DFT results

Calculations on Ba6CoNi2Ge3 (Cm) with HSE06 (remark: doubtful) yield a largest spin moment on one atom of 2.009 μB and an energy of mixing from Ba2NiGe and Ba2CoGe in the R3m structure of 4.234 meV/atom.
With HISS, we obtain for Hf2ZrMoSe8 (C2/m) (remark: not the ground state) a largest spin moment on one atom of 1.988 μB.
Calculations on orthorhombic CuGeO3 ((001) biaxial strain, ε∥ = +1%, ε⊥ = 0) with PBEsol+SOC (remark: not the ground state) yield a largest spin moment on one atom of 0.612 μB and a largest orbital moment on one atom, in size of 0.059 μB.
Calculations on FeSbO4 (Cmmm) with PBEsol+U+SOC yield a largest spin moment on one atom of 4.409 μB and a largest orbital moment on one atom, in size of 0.015 μB.
With HISS, we obtain for V2SnWS8 (Pmm2) a largest spin moment on one atom of 1.579 μB.
With optB88-vdW+U, we obtain for ilmenite-type MnNiO3 (R-3) a largest spin moment on one atom of 2.927 μB. When it is measured, the ordered moment is 2.2 μB (for Mn, neutron diffraction).
With r2SCAN, we obtain for FrIrF6 (R-3) a largest spin moment on one atom of 1.071 μB.
Calculations on Li3UO4 (I4/mmm) (+2% uniaxial deformation along [100]) with OFR2 yield a largest spin moment on one atom of 1.050 μB, an energy relative to the unstrained cell of 2.272 meV/atom and a uniaxial stress, positive in tension of 4.164 GPa.
Calculations on CoCrO3 (R-3) with HSE06 yield a largest spin moment on one atom of 2.566 μB.
Calculations on Rb3Cr3Se2S4 (P1) with HISS yield a largest spin moment on one atom of 3.117 μB and an energy of mixing from RbCrSe2 and RbCrS2 in the R3m structure of 10.03 meV/atom.
Calculations on Pb2CoZnO2Se2 (P3m1) with HSE06 (remark: not the ground state) yield a largest spin moment on one atom of 2.487 μB.
Calculations on Cu2FeSiSe4 (Fmm2) with HSE06 yield a largest spin moment on one atom of 3.457 μB.
Calculations on wolframite-type NiWO4 ((010) biaxial strain, ε = +0.75%) with PBEsol (remark: not the ground state) yield a largest spin moment on one atom of 1.532 μB, an energy relative to the unstrained cell of 1.032 meV/atom and a mean in-plane stress, positive in tension of 2.098 GPa. When unstrained NiWO4 (P2/c) is measured, the ordered moment is 2.25 μB (single crystal, for Ni, single-crystal neutron diffraction).
Calculations on kagome-staircase Ni3V2O8 with DD-r2SCANH yield a largest spin moment on one atom of 1.724 μB. As measured, it has an ordered moment of 2.4 μB (single crystal, for Ni, 0.1 K, single-crystal neutron diffraction).
With LDA+U, we obtain for KCoO2 (P4/nmm) (remark: not the ground state) a largest spin moment on one atom of 2.986 μB.
With PBEsol+U, we obtain for SrVF6 (R-3m) (-1% biaxial strain in the (11-20) plane) a largest spin moment on one atom of 0.970 μB.